β-iron monoboride / DFT-r2SCAN / B0: 238 GPa; vs experimental value: bulk modulus 248 GPa (powder, X-ray diffraction in a diamond anvil cell to 24 GPa)
Pd₁₂RuFe₃ (P4/mmm) / DFT-r2SCAN / B0: 189 GPa
double perovskite La₂LiSbO₆ / DFT-r2SCAN / B0: 98 GPa
Be₆₁La₄Si₆ (P321) / DFT-r2SCAN / B0: 109 GPa